MgVCl₄ [P2/m] by HSE06 -> calculated smallest direct band-gap energy Eg,dir 4.60 eV
RaGa₂Br₆ [R3] by HSE06 -> calculated smallest direct band-gap energy Eg,dir 4.21 eV, calculated Eg (with SOC) 4.17 eV, calculated Eg^dir (with SOC) 4.17 eV
RbY₃Ag₂Te₆ [C2/m] by r²SCAN+rVV10 -> calculated smallest direct band-gap energy Eg,dir 1.44 eV, calculated Eg (with SOC) 1.07 eV
ScInVCl₆ [P3̄1c] by r²SCAN+U+rVV10 -> calculated smallest direct band-gap energy Eg,dir 2.15 eV
C₁₄H₁₈Br₂N₂O₂ [P2₁/c] by r²SCAN+rVV10 -> calculated smallest direct band-gap energy Eg,dir 2.94 eV
RbZn₄As₃ [P4/mmm] by HSE06 -> calculated smallest direct band-gap energy Eg,dir 0.69 eV, calculated Eg (with SOC) 0.59 eV, calculated Eg^dir (with SOC) 0.59 eV; vs experiment: band gap 0.58 eV (polycrystal, Arrhenius fit of intrinsic resistivity above 595 K)
CuPdF₅ [C2/c] by HSE06 -> calculated smallest direct band-gap energy Eg,dir 1.52 eV
CuMgO₂ [P2₁/m] by HSE06 -> calculated smallest direct band-gap energy Eg,dir 3.57 eV
PdV2O6 [C2/m] by HSE06 -> calculated smallest direct band-gap energy Eg,dir 1.78 eV, calculated Eg (with SOC) 1.59 eV
Mg7(HPO4)4(PO4)2 [P-1] by HSE06 -> calculated smallest direct band-gap energy Eg,dir 7.34 eV, calculated Eg (with SOC) 7.23 eV
CsBaNbO₄ [P2₁/m] by HSE06 -> calculated smallest direct band-gap energy Eg,dir 5.96 eV, calculated Eg (with SOC) 5.92 eV
AgIrBr₄ [C2/m] by HSE06 -> calculated smallest direct band-gap energy Eg,dir 2.51 eV, calculated Eg (with SOC) 1.93 eV, calculated Eg^dir (with SOC) 2.55 eV